DFT results

Task: estimate the AM05+SOC result for CsMoSO$_{6}$ (space group P312, no. 149).
Answer: calculated bandgap energy 0.00 eV

Task: estimate the r²SCAN result for CoCu$_{4}$Al$_{5}$ (space group C2/m, no. 12).
Answer: calculated bandgap energy 0.00 eV

Q: What does PBEsol+DMFT give for La2NiCuSi4 (space group Amm2)?
A: The calculated bandgap energy is 0.00 eV.

Task: estimate the r²SCAN result for Ba4Zr3O10 (space group I4/mmm) (at 8 GPa).
Answer: calculated bandgap energy 3.82 eV

Q: What does HSE give for Mg3Y4Ag (space group P4/mmm)?
A: The calculated bandgap energy is 0.00 eV.

Task: estimate the HSE result for Hf$_{2}$ZrO (space group Cc, no. 9) ((001)-plane biaxial strain: +0.5%).
Answer: calculated bandgap energy 0.00 eV

Q: What does r²SCAN give for Ni3FePt4 (space group P4/mmm)?
A: The calculated bandgap energy is 0.00 eV.

Q: What does HSE give for RbMgBiCl$_{6}$ (space group P312, no. 149) (at 3 gigapascals)?
A: The calculated bandgap energy is 4.97 eV.

Task: estimate the TM result for ZnSb$_{2}$ (space group P$\bar{3}$m1, no. 164) (in the unit cell of CdSb$_{2}$).
Answer: calculated bandgap energy 0.00 eV

Task: estimate the DD-PBE0 result for C$_{2}$H$_{6}$N$_{10}$S$_{2}$ (space group P$\bar{1}$, no. 2) (at 3 gigapascals).
Answer: calculated bandgap energy 3.89 eV

Q: What does GGA-PBEsol give for CaPb$_{2}$Hf$_{3}$O$_{9}$ (space group Cmmm, no. 65) (at 1.5 gigapascals)?
A: The calculated bandgap energy is 2.96 eV.

Task: estimate the HSE result for ordered CdS$_{0.5}$Se$_{0.5}$ (space group R$\bar{3}$m, no. 166) (shear strain of +4.5% between the [1$\bar{1}$00] and [11$\bar{2}$0] directions).
Answer: calculated bandgap energy 0.46 eV

Q: What does vdW-DF3-opt1 give for AgH$_{4}$C$_{2}$N$_{3}$S$_{2}$ (space group P2$_{1}$/c, no. 14)?
A: The calculated bandgap energy is 2.39 eV.

Q: What does r²SCAN give for tetragonal FeGe2MnZr (space group I-4m2, No. 119) (at 1.5 GPa)?
A: The calculated bandgap energy is 0.00 eV.

Task: estimate the HSE result for FeCo$_{2}$Al$_{3}$ (space group I4/mmm, no. 139) (ordered I4/mmm structure with 67% unlike-atom pairs).
Answer: calculated bandgap energy 0.00 eV

Task: estimate the GGA-PBEsol result for RbF$_{5}$ (space group I4$_{1}$/amd, no. 141).
Answer: calculated bandgap energy 1.15 eV

Q: What does HSE give for Na2MgZrSeS3 (space group C2/m) (C2/m order with 50% unlike pairs)?
A: The calculated bandgap energy is 1.90 eV.

Task: estimate the SOGGA result for Hf$_{6}$SiAs$_{2}$ (space group P3, no. 143).
Answer: calculated bandgap energy 0.00 eV

In the lab, unstrained Sr2MoO4 (I4/mmm) shows a band gap of 0 eV (a metal, no gap).
Task: estimate the r²SCAN result for layered perovskite Sr2MoO4 (space group I4/mmm) (+2.4% shear strain between [110] and [001]).
Answer: calculated bandgap energy 0.00 eV

Experimentally, unstrained AlN (wurtzite, P63mc) has a band gap of 6.2 eV (298 K).
Task: estimate the r2SCANh result for B1 AlN (uniaxially strained by -1.5% along [001]).
Answer: calculated bandgap energy 6.18 eV

Task: estimate the r²SCAN result for Al4CO4 (space group Cmc21) (+1% uniaxial strain along [001]).
Answer: calculated bandgap energy 4.31 eV

Q: What does OFR2 give for B2 IrAl?
A: The calculated bandgap energy is 0.00 eV.

Q: What does GW (G0W0 from HSE06) give for CuHg$_{2}$AlSe$_{4}$ (space group I$\bar{4}$2m, no. 121)?
A: The calculated bandgap energy is 0.84 eV.

Task: estimate the HSE result for Cu2GaAlS4 (space group Ama2).
Answer: calculated bandgap energy 1.42 eV

Task: estimate the SCAN result for Ba$_{2}$SrHf$_{3}$O$_{9}$ (space group Cmmm, no. 65).
Answer: calculated bandgap energy 4.18 eV

Task: estimate the AM05 result for HfPtGe (space group Pnma).
Answer: calculated bandgap energy 0.00 eV

Q: What does r2SCAN+rVV10 give for Ga$_{7}$N$_{2}$As$_{3}$Sb$_{2}$ (space group R3m, no. 160)?
A: The calculated bandgap energy is 0.00 eV.

Q: What does r²SCAN give for HfZrTaS$_{6}$ (space group P3m1, no. 156)?
A: The calculated bandgap energy is 0.00 eV.

Task: estimate the GGA-PBEsol result for ordered Rb$_{0.5}$K$_{0.5}$BaSb (space group P$\bar{6}$m2, no. 187).
Answer: calculated bandgap energy 0.28 eV

Task: estimate the AK13 result for SnGeS2Se2 (space group Cm) (+2% biaxial strain in the (100) plane, other dimensions held).
Answer: calculated bandgap energy 1.29 eV

When unstrained Sr2TiO4 (K2MgF4-type layered perovskite, I4/mmm) is measured, the band gap is 3.46 eV (powder, diffuse reflectance spectroscopy).
Task: estimate the r2SCANh result for Ruddlesden-Popper Sr2TiO4 (space group I4/mmm) (+1.5% biaxial strain in the (001) plane, other dimensions held).
Answer: calculated bandgap energy 3.14 eV

Q: What does GGA-PBEsol give for Zr$_{6}$MnSn$_{2}$ (space group P$\bar{6}$2m, no. 189) (at 2 gigapascals)?
A: The calculated bandgap energy is 0.00 eV.